Simulation summary

optB86b-vdW run on WTe2 (Pmn21), sheet, 2 layers finished: vacuum work function = 4.59 eV [experiment: WTe2 (Pmn21): work function = 4.9 eV ((001) face, laser ARPES)]
DFT (PBEsol) run on molybdenum diselenide (MoSe2), two-dimensional (2D) nanosheet finished: ionisation energy = 5.35 eV
DFT (PBE) run on Hf3Si3N8 (R3) finished: a = 9.250 angstrom, length of lattice vector c = 6.713 angstrom
r2SCAN+rVV10 run on (11-20)-oriented MgZnO2 surface (P3m1), 9.8 Å thick film (remark: doubtful: it includes the strain energy of another functional's geometry) finished: surface energy per unit area = 1.51 J m⁻²
PBE+D3 run on GaAl3As4 (R3m) (remark: doubtful: it includes the strain energy of another functional's geometry) finished: formation energy from the elements = -0.46 eV atom⁻¹
rev-vdW-DF2 run on Sn2Ge6Se7S (Cm) finished: ρ = 5.432 g/cc, average nearest-neighbor distance = 2.582 angstrom, a = 8.806 angstrom, lattice parameter b = 7.872 angstrom, length of lattice vector c = 11.93 angstrom, cell angle beta (conventional cell) = 111.5 °
r2SCAN meta-GGA run on CoNiAl2 (P21), (001) surface, 13.7 Å film finished: vacuum work function = 4.52 eV
r2SCAN+SOC run on potassium yttrium tetrafluoride (KYF4) (R-3m), (11-20) face, 4.0 Å thick film finished: surface energy per unit area = 0.37 J m⁻²
DFT (PBEsol) run on CsFe2SiAs (I4mm) finished: electronic DOS in a window of about ±0.4 eV centered on the Fermi energy = 0.812 states/eV per atom, electron spin polarization in an energy window around E_F = -62.36 %, largest local spin magnetic moment μ_spin = 1.333 Bohr magnetons
HSE06@PBE run on monoclinic Ba2BiTaO6 finished: theoretical minimum vertical band gap = 3.693 eV [experiment: Ba2BiTaO6 (R-3): band gap = 3.2 eV (film, 40 nm, optical absorption)]
HSE06@PBE run on CdHgS2 (R3m), (11-20) surface, 6.2 Å film finished: ionisation energy = 6.30 eV
BLYP run on LuAl3 (P63/mmc) finished: electronic DOS in a window of about ±0.2 eV centered on the Fermi energy = 0.363 states/eV per atom
r2SCAN meta-GGA run on Mg2ZnCl6, two-dimensional (2D) nanosheet finished: electron affinity = 2.71 eV
r2SCAN+D4 run on CaMg3F8 (Pm-3m) (remark: doubtful: it includes the strain energy of another functional's geometry) finished: formation energy from the elements = -3.84 eV atom⁻¹
HSE06 hybrid DFT run on Hf3Se5S (P31m) (remark: doubtful: it includes the strain energy of another functional's geometry) finished: ΔH_mix relative to HfSe2 (P-3m1) and HfS2 (P-3m1) = 0.412 meV per atom
r2SCAN+D3(BJ) run on LiAg2Cd (Fm-3m), (110) surface, 9.4 Å film finished: theoretical band gap = 0.00 eV
r2SCAN meta-GGA run on (010)-oriented In2AlGaP4 surface (Cm), 10.1 Å thick film finished: surface energy per unit area = 0.81 J m⁻²
SevenNet-0 (machine-learned potential) run on (100)-oriented LaRhSi3 surface (I4mm), 6.4 Å thick film finished: surface energy per unit area = 0.97 J m⁻²
PBE+D3(BJ) run on NbWSSe3 (P3m1), I substituting for S, 1 in 4 finished: ΔE_sub = 1.19 eV
PET-OMAD-S (machine-learned potential) run on AlIn3AsSb3 (Amm2) finished: bulk modulus B = 44 GPa
PET-OMAD-S (machine-learned potential) run on In4BAs2Sb3 (Cm), neutral Sb monovacancy (VSb) (next to 4 In), 30-atom supercell, elemental reference states finished: E_form = 1.07 eV
DFT (PBEsol) run on (010)-oriented TiTa2NbO8 surface (Imm2), 3.4 Å thick film finished: theoretical band gap = 0.00 eV
DFT (PBEsol) run on Fe3Co (R-3m), Co-site Ni (NiCo), 20% Ni substitution finished: electronic DOS in a window of about ±0.4 eV centered on the Fermi energy = 0.866 states/eV per atom, electron spin polarization in an energy window around E_F = -16.30 %, total spin magnetic moment of the cell = 44.07 Bohr magnetons, largest local spin magnetic moment μ_spin = 2.411 Bohr magnetons
DFT (PBE) run on YCoGa5 (P4/mmm), neutral Co-on-Ga antisite defect (CoGa) (12-fold site), 28-atom supercell, elemental reference states finished: E_form = 0.76 eV